Simulation summary

1. KScMnCl6 in P312: PBEsol+SOC net moment 0.56 μB per atom
2. HfFe4Pd in F-43m, shear strain of +4.5% between the [110] and [001] directions: HSE net moment 1.74 μB per atom
3. SrPdNi4 in P-6m2: PBEsol+SOC net moment 0.35 μB per atom
4. VWSe2Te2 in P3m1, lattice fixed to that of TaWSe2Te2: optB86b-vdW net moment 0.14 μB per atom
5. MnPtNi2 in C2/m: AM05 net moment 1.19 μB per atom
6. full-Heusler MnCo2Sb: GGA-PBEsol net moment 1.48 μB per atom
7. CoPt in R-3m, lattice fixed to that of RhPt: PBEsol+SOC net moment 1.04 μB per atom [experiment: unstrained CoPt (tetragonal, P4/mmm): saturation moment per atom = 1.18 μB (low temperature)]
8. Rb4IrO4 in C2/m, on the lattice of Cs4IrO4: GGA-PBEsol net moment 0.33 μB per atom
9. VAu3 in I4/mmm: DFT-LDA (remark: not the ground state) net moment 0.53 μB per atom
10. antiperovskite Co3InN: rMS-RPBEl net moment 0.64 μB per atom
11. Ba2MnO3 in Immm, lattice fixed to that of Sr2MnO3: PBEsol+U net moment 0.60 μB per atom
12. LaMn2O6 in P-31m: r²SCAN net moment 0.56 μB per atom
13. full-Heusler MnCo2Sn, under uniaxial strain of -1.5% in the [110] direction: HSE net moment 1.86 μB per atom [experiment: unstrained MnCo2Sn (Fm-3m): saturation moment per atom = 1.27 μB (saturation magnetisation)]
14. ordered TiCd0.75Hg0.25 in I4/mmm: r²SCAN net moment 0.61 μB per atom
15. Co2AgAl in P3m1, under uniaxial strain of +2% in the [1-100] direction: GGA-PBEsol net moment 0.78 μB per atom
16. NiZrF6 in Fm-3m, under biaxial strain of -0.75% in the (001) plane: GGA-PBEsol net moment 0.25 μB per atom
17. YCo2SiSb in I4mm: GGA-PBEsol net moment 0.17 μB per atom
18. PrPdSn in P-62m: MS1 net moment 0.74 μB per atom
19. MnTiF6 in R-3: HSE net moment 0.62 μB per atom
20. TiAu5 in Cmmm: vdW-DF-C09 net moment 0.10 μB per atom
21. Cu2MnTiS2Se2 in Fmm2: r2SCAN+rVV10 (remark: not the ground state) net moment 0.62 μB per atom
22. Co5As in Cmmm: HSE (remark: doubtful: the cell isn't fully relaxed) net moment 1.61 μB per atom
23. Zr4CoPd in P4/mmm: r2SCAN+rVV10 net moment 0.20 μB per atom
24. TaRu2Cu in I-4m2, on the lattice of TaRu2Pt: rev-vdW-DF2 net moment 0.01 μB per atom
25. MnCuAl2 in P4/mmm: revTPSS net moment 0.54 μB per atom
26. MnFeNi4 in Pmmm: AM05 net moment 1.26 μB per atom
27. Co4AlIn2Ge in Pmmm, (001) in-plane biaxial strain of +4.5%, no out-of-plane cell relaxation: GGA-PBEsol net moment 0.25 μB per atom
28. inverse Heusler Mn2FeAl, lattice fixed to that of Mn2FeGa: DFT-LDA (remark: doubtful) net moment 0.29 μB per atom
29. inverse Heusler Mn2RuSn in F-43m: DFT-LDA net moment 1.69 μB per atom
30. ordered Cd0.5Zn0.5CuO2 in P-42m: PBEsol+SOC net moment 0.24 μB per atom
31. FeCo4Al3 in P4/mmm: PBEsol+SOC net moment 0.64 μB per atom
32. Ta2CrCo in Fm-3m, lattice fixed to that of Ta2CrRu: DFT-LDA net moment 0.26 μB per atom